HfTi$_2$Ta$_3$N$_6$ (Pmm2) was studied in PBE, where its near-Fermi-level density of states (DOS, window half-width ≈ 0.4 eV) equals 0.419 states/eV per atom. Within r²SCAN, ordered W$_{0.375}$Mo$_{0.625}$N (P3m1) is found to have a near-Fermi-level density of states (DOS, window half-width ≈ 0.4 eV) of 0.352 states/eV per atom. ZrCo$_6$Ge$_4$Si$_2$ (P-6m2) was studied in vdW-DF-cx, where its near-Fermi-level density of states (DOS, window half-width ≈ 0.4 eV) equals 0.730 states/eV per atom. antimony (Cmmm) was studied in PBEsol, where its near-Fermi-level density of states (DOS, window half-width ≈ 0.4 eV) equals 0.524 states/eV per atom and its relative total energy (I41/amd phase taken as zero) equals -69.53 meV atom⁻¹. ordered TiNiGe$_{0.25}$Si$_{0.75}$ (Pm) was studied in PBE, where its near-Fermi-level density of states (DOS, window half-width ≈ 0.4 eV) equals 0.536 states/eV per atom. Within PBEsol, GeFe2O4 (Fd-3m) (at 3 GPa) is found to have a near-Fermi-level density of states (DOS, window half-width ≈ 0.4 eV) of 0.462 states/eV per atom, a spin polarization near E$_F$ of -98.18 % and a maximum site-projected spin moment of 3.696 μ_B. Measurements on GeFe2O4 (Fd-3m) find an ordered moment of 3 μB (for Fe, give or take 0.1, in a non-coplanar order with six propagation vectors, by neutron diffraction, on a single crystal). Within PBE, Ti$_3$Co$_3$SiGe$_2$ (P-62m) (67% unlike-species pairs, P-62m ordering) is found to have a near-Fermi-level density of states (DOS, window half-width ≈ 0.4 eV) of 0.811 states/eV per atom, a spin polarization near E$_F$ of 4.98 %, a maximum site-projected spin moment of 0.255 μ_B and a ΔE vs. P-6 order of -14.90 meV atom⁻¹. Within PBE, ZrNb$_2$TaSi$_8$ (C222) (ε$_{biax}$ = +1.2% in the (001) plane) is found to have a near-Fermi-level density of states (DOS, window half-width ≈ 0.4 eV) of 0.317 states/eV per atom, an E$_{strain}$ of 5.564 meV atom⁻¹ and a mean in-plane stress σ$_∥$ (positive = tensile) of 4.959 GPa. Within PBE, iron distannide (Fmmm) (+1% strain applied along the [001] axis) is found to have a near-Fermi-level density of states (DOS, window half-width ≈ 0.4 eV) of 0.569 states/eV per atom, a maximum site-projected spin moment of 1.885 μ_B, an E$_{strain}$ of 1.000 meV atom⁻¹ and a uniaxial normal stress (compression negative) of 1.602 GPa. In the lab, unstrained FeSn2 (tetragonal, I4/mcm) shows an ordered moment of 1.6 μB (for Fe, neutron diffraction). Within rev-vdW-DF2, SrSn2O3 (P4/nmm) is found to have a near-Fermi-level density of states (DOS, window half-width ≈ 0.4 eV) of 0.260 states/eV per atom. Within PBE+D3(BJ), PtMo2ReS8 (P3m1) is found to have a near-Fermi-level density of states (DOS, window half-width ≈ 0.4 eV) of 0.431 states/eV per atom, a spin polarization near E$_F$ of 4.37 % and a maximum site-projected spin moment of 0.198 μ_B. Within LDA, CrMnCuGa (P4mm) (at 12 GPa) is found to have a near-Fermi-level density of states (DOS, window half-width ≈ 0.4 eV) of 0.599 states/eV per atom and a maximum site-projected spin moment of 2.568 μ_B. Within PBEsol, Hf5SnN6 (C2/m) is found to have a near-Fermi-level density of states (DOS, window half-width ≈ 0.4 eV) of 0.284 states/eV per atom. In (Cmce) was studied in PBE, where its near-Fermi-level density of states (DOS, window half-width ≈ 0.4 eV) equals 0.294 states/eV per atom. TiIrO$_4$ (P2$_1$/c) was studied in LDA, where its near-Fermi-level density of states (DOS, window half-width ≈ 0.4 eV) equals 0.380 states/eV per atom. VNbO$_4$ (Pmmm) (ε$_{biax}$ = +1.5% in the (001) plane) was studied in PBE, where its near-Fermi-level density of states (DOS, window half-width ≈ 0.4 eV) equals 0.533 states/eV per atom, its spin polarization near E$_F$ equals 69.85 %, its maximum site-projected spin moment equals 1.589 μ_B, its E$_{strain}$ equals 6.778 meV atom⁻¹ and its mean in-plane stress σ$_∥$ (positive = tensile) equals 6.630 GPa. Within r²SCAN, NbW$_3$S$_8$ (Imm2) (ε$_{biax}$ = -3% in the (010) plane) is found to have a near-Fermi-level density of states (DOS, window half-width ≈ 0.4 eV) of 0.262 states/eV per atom. Fe2AlO4 spinel (Fd-3m) was studied in PBE, where its near-Fermi-level density of states (DOS, window half-width ≈ 0.4 eV) equals 0.376 states/eV per atom and its maximum site-projected spin moment equals 3.976 μ_B. TaC (P3m1) (at 6 GPa) was studied in rev-vdW-DF2, where its near-Fermi-level density of states (DOS, window half-width ≈ 0.4 eV) equals 0.397 states/eV per atom. Zr$_3$NbN$_4$ (Imma) was studied in r²SCAN, where its near-Fermi-level density of states (DOS, window half-width ≈ 0.4 eV) equals 0.389 states/eV per atom and its ΔE vs. P4/mmm order equals 0.708 meV atom⁻¹. YScAl$_2$As$_4$ (R-3m) was studied in WC, where its near-Fermi-level density of states (DOS, window half-width ≈ 0.4 eV) equals 0.285 states/eV per atom. Within LDA, MnPt$_2$Ni$_9$ (Cmmm) is found to have a near-Fermi-level density of states (DOS, window half-width ≈ 0.4 eV) of 1.517 states/eV per atom, a spin polarization near E$_F$ of -28.27 % and a maximum site-projected spin moment of 3.084 μ_B. PdP$_6$H$_{12}$O$_4$ (C2/m) was studied in rev-vdW-DF2, where its near-Fermi-level density of states (DOS, window half-width ≈ 0.4 eV) equals 0.163 states/eV per atom. Within vdW-DF-C09, ordered TiSi$_{0.875}$Ge$_{0.125}$ (P2/m) (-1.2% strain applied along the [100] axis) is found to have a near-Fermi-level density of states (DOS, window half-width ≈ 0.4 eV) of 0.593 states/eV per atom.